According to PET-OMAD-S (machine-learned potential), Ga1 P1 (Pa-3) has a mean atomic volume of 18 Å3/atom. In the lab, Ga1 P1 (F-43m) shows a volume of 20.24 Å³/atom (diffraction).